First-principles data

Crystal	Space group	Case	Method	Remark	Result	expt.
monoclinic ZrHfSr$_{2}$O$_{6}$(001) surface	P2$_{1}$/c	film 5.9 angstroms in thickness	HSE06@PBE	-	electron affinity 1.54 eV	-
cubic TaK$_{2}$SbO$_{6}$	Fm$\bar{3}$m	Cl substitutional on O, 1 out of 24	DFT (PBEsol)	-	ΔE$_{sub}$ 4.67 eV	-
Si3Ge5	P-43m	-	PET-OMat-S (machine-learned potential)	-	volume 22.4 Å3/atom	-
Janus SnSSe	P3m1	two-dimensional crystal, 2L	HSE06@PBE	-	calculated VBM–CBM gap 1.46 eV	SnSSe (alloy, P-3m1): band gap 1.59 eV (nanostructure, diffuse reflectance)
rock-salt InTe(001) surface	-	film 9.4 angstroms in thickness	r²SCAN+SOC	-	E$_{surf}$ 0.25 J/m²	-
scheelite-type WPbO$_{4}$(001) surface	-	film 6.0 angstroms in thickness	rev-vdW-DF2	-	calculated VBM–CBM gap 3.48 eV	bulk WPbO4 (scheelite, I41/a): band gap 3.9 eV
monoclinic ZnGeO$_{3}$	C2/m	-	DFT (PBEsol)	-	static k value 12.6	-
hexagonal Cs(0001) surface	P6$_{3}$/mmc	film 4.4 angstroms in thickness	DFT (LDA)	-	N(E) within ~0.2 eV of E$_{F}$ 0.917 states/eV per atom	-
orthorhombic AlNi$_{2}$As(010) surface	Pmc2$_{1}$	film 16.7 angstroms in thickness	DFT (PBEsol)	-	E$_{vac}$ − E$_{F}$ 4.70 eV	-
orthorhombic NbTiGe$_{4}$	F222	neutral Ge-site vacancy (14-fold site), pure-element reservoirs, 36-atom supercell	DFT (PBEsol)	-	defect formation energy 1.50 eV	-
orthorhombic Sn$_{3}$HfO$_{8}$	C222	Sb substitutional on Sn (site 2 of 2), 1 out of 12	DFT (r2SCAN)	-	lattice parameter along the a axis 5.644 Å; unit-cell parameter b 10.43 Å; c 5.643 Å; mean distance between the dopant and its 6 nearest neighbours 2.057 Å; relative change in mean atomic volume 0.742 %	-
rhombohedral SiO$_{2}$	R32	Sb substitutional on Si, 1 out of 9	DFT (PBE)	-	c 7.821 Å; mean distance between the dopant and its 4 nearest neighbours 1.993 Å; relative change in mean atomic volume 5.089 %	-
In2CS	R3m	-	hybrid DFT (HSE06)	-	calculated E$_{g}$^dir 0.300 eV	-
tetragonal YTeF(100) surface	P4/nmm	film 10.1 angstroms in thickness	DFT (LDA)	-	electron affinity 3.70 eV	-
monoclinic ReMoS$_{4}$	Cm	two-dimensional crystal, 2L	MS2	-	E$_{vac}$ − E$_{F}$ 4.53 eV	-
MoSeTe	P21/m	-	PET-MAD-S 1.6 (machine-learned potential)	doubtful: it includes the strain energy of another functional's geometry	formation energy from the elements -0.50 eV/atom	-